Simulation summary

Formula	Space group	Method	Theoretical band gap E_g [eV]	experimental value
KCdP	P4/nmm	HSE06	1.27	-
LiLa2Mg3	P4332	r2SCAN	0.00	-
MgCuP	Pnma	r2SCAN	0.21	-
Ba4Cu2S3	P-3m1	PBE	0.00	-
Cs2LiScBr6	P-6m2	HSE06	3.21	-
epsilon-TiH2	-	r2SCAN+rVV10	0.00	TiH2 (Fm-3m): band gap = 0 eV (metallic, no gap)
Zr3N4	C2/m	r2SCAN	1.17	Zr3N4 (phase not stated): band gap = 2.2 eV (approximate value)
CuAl5S8 thiospinel	-	HSE06	2.48	-
BiPO4	Pbcn	DD-r2SCANH with spin-orbit coupling	4.61	BiPO4 (phase not stated): optical gap = 4.2 eV (Tauc-type extrapolation, hydrothermal powder, UV-Vis diffuse reflectance)
CaAl2O4	P21/m	DD-r2SCANH	8.22	-
BaPdZn	P4/nmm	r2SCAN	0.00	-
GdNiSb2	P4/nmm	r2SCAN	0.00	-